DFT results

formula	space group	case	theory	remark	result	observed
Pb2Si3C4Ge	#160	-	PET-MAD-S 1.6 (machine-learned potential)	doubtful: it includes the strain energy of another functional's geometry	formation energy per atom 0.47 eV per atom	-
W3MoS2Se6	-	free-standing 2D crystal, -1% biaxial strain in its plane	PBE	doubtful	IP 5.35 eV	-
Ga3In2P2As3	#44	at 2 GPa	PBEsol	-	distance from gallium to the furthest atom in its first coordination sphere 2.441 Å; relative volume variation -2.713 %	-
SnPbCS	#156	-	LDA	-	formation energy per atom 0.48 eV per atom	-
AlGa2In2P5	#8	+2% biaxial strain in the (010) plane	PET-OMat-S (machine-learned potential)	-	atomic volume 23.6 Å^3/atom	-
SnPtAg2	#216	-	MACE-MPA-0 (machine-learned potential)	-	atomic volume 18.3 Å^3/atom	-
MnYSi	#129	-	PBE	-	total magnetic moment per atom 0.61 μB/atom	-
ZnSiN2	P-6m2	-	PET-MAD-S 1.6 (machine-learned potential)	doubtful: it includes the strain energy of another functional's geometry	formation energy per atom 0.32 eV per atom	-
W3TaSe5Te3	#6	-0.75% uniaxial strain along [100]	PBE+D3(BJ)	-	atomic volume 21.8 Å^3/atom	-
ordered GaP0.25As0.75	#160	+0.5% biaxial strain in the (0001) plane	PBE	-	E_strain 0.459 meV per atom; half-trace of the in-plane stress tensor (compression negative) 0.749 GPa	-
Sn2HfGeO8	#35	-1.5% uniaxial strain along [100]	LDA	-	a-axis length 6.479 Å; b-axis length 6.601 Å; lattice constant c 6.275 Å; crystal density 7.629 g cm⁻³; average nearest-neighbor distance ⟨dNN⟩ 1.946 Å; shortest Ge–neighbor distance in the first coordination shell 1.873 Å	-
orthorhombic IrSi	-	-	r²SCAN	-	a-axis length 5.551 Å; b-axis length 3.252 Å; lattice constant c 6.282 Å; crystal density 12.90 g cm⁻³; average nearest-neighbor distance ⟨dNN⟩ 2.409 Å; shortest Si–neighbor distance in the first coordination shell 2.409 Å	a = 5.558, b = 3.211, c = 6.273 Å (diffraction, on the paper's own axes), density = 13.1 g/cm³
Mo2HfCN2	#156	at 2 GPa	r²SCAN	-	DOS near EF (about ±0.4 eV) 0.428 states/eV per atom	-
Zn2HgCd3S6	#8	-	r²SCAN	-	directional harmonic mean hole mass ⟨1/mh*⟩⁻¹ 0.400 m0	-
Si2CGe	#156	-	LDA	-	DOS near EF (about ±0.2 eV) 0.184 states/eV per atom	-
CuAl2	#164	+1% biaxial strain in the (0001) plane	PET-OMat-S (machine-learned potential)	-	E_strain 1.467 meV per atom; half-trace of the in-plane stress tensor (compression negative) 1.550 GPa	-